Computed values

DFT (r2SCAN) run on tetragonal KN3 (I4/mcm), -1% uniaxial strain along [100] (remark: without LO-TO splitting) finished: maximum zone-center phonon frequency (no LO-TO splitting) = 2110 cm-1; vs experiment: unstrained KN3 (I4/mcm): highest zone-centre phonon 2002 cm⁻¹ (infrared)